DFT results

1. Li3BaP2 in C2/m: r2SCAN+rVV10 theoretical minimum direct energy gap 0.83 eV
2. monoclinic wolframite NbScO4: r2SCANh theoretical minimum direct energy gap 4.97 eV, bandgap calculated with spin–orbit coupling (SOC) 4.92 eV, D_calc 4.84 g/cm^3, E_compound − E_competing phases -58 meV atom⁻¹; vs measured: band gap = 4.8 eV (monoclinic wolframite-type, powder, UV-vis diffuse reflectance)
3. Rb2Te3 in Pnma, No. 62: hybrid DFT (HSE06) theoretical minimum direct energy gap 1.62 eV
4. ordered Ga0.5Al0.5Sb in I-42d, No. 122: hybrid DFT (HSE06) theoretical minimum direct energy gap 1.48 eV
5. In4Se3S in R3m: hybrid DFT (HSE06) theoretical minimum direct energy gap 1.28 eV
6. Pb2TiO4 in Pnma: hybrid DFT (HSE06) theoretical minimum direct energy gap 4.02 eV, bandgap calculated with spin–orbit coupling (SOC) 3.30 eV, D_calc 6.96 g/cm^3, E_compound − E_competing phases 81 meV atom⁻¹
7. Y2CS in R-3m, No. 166: r2SCANh theoretical minimum direct energy gap 0.84 eV, D_calc 4.84 g/cm^3, E_compound − E_competing phases -55 meV atom⁻¹
8. rutile GeO2: hybrid DFT (HSE06) theoretical minimum direct energy gap 3.74 eV; vs measured: band gap = 4.68 eV (rutile, 10 K, optical absorption)
9. V2Ta2BaO11 in R-3m, No. 166: hybrid DFT (HSE06) theoretical minimum direct energy gap 4.11 eV, bandgap calculated with spin–orbit coupling (SOC) 4.01 eV; vs measured: band gap = 2.36 eV (powder, UV-vis diffuse reflectance)
10. MgNd2O4 in Pnma, No. 62: hybrid DFT (HSE06) (remark: 4f levels left out) theoretical minimum direct energy gap 4.41 eV, bandgap calculated with spin–orbit coupling (SOC) 4.34 eV
11. Ti(SO4)2 in Pnma: hybrid DFT (HSE06) theoretical minimum direct energy gap 3.85 eV
12. K5Li3Ti8O40As8 in P1, No. 1: r2SCANh theoretical minimum direct energy gap 4.61 eV, bandgap calculated with spin–orbit coupling (SOC) 4.61 eV, D_calc 3.32 g/cm^3, E_compound − E_competing phases 15 meV atom⁻¹
13. GaSiO3 in P-31m, No. 162: r2SCAN0 theoretical minimum direct energy gap 6.80 eV, D_calc 4.32 g/cm^3, E_compound − E_competing phases 52 meV atom⁻¹
14. Ti2PbO6 in P-31m, No. 162: B3LYP theoretical minimum direct energy gap 3.02 eV, bandgap calculated with spin–orbit coupling (SOC) 2.63 eV, D_calc 6.34 g/cm^3, E_compound − E_competing phases 66 meV atom⁻¹
15. MnNiF6 in R-3, No. 148: r2SCAN+U theoretical minimum direct energy gap 3.00 eV
16. GaS in R3m: DFT (r2SCAN) theoretical minimum direct energy gap 2.36 eV; vs measured: GaS (P63/mmc): smallest direct gap = 2.79 eV (powder, diffuse reflectance)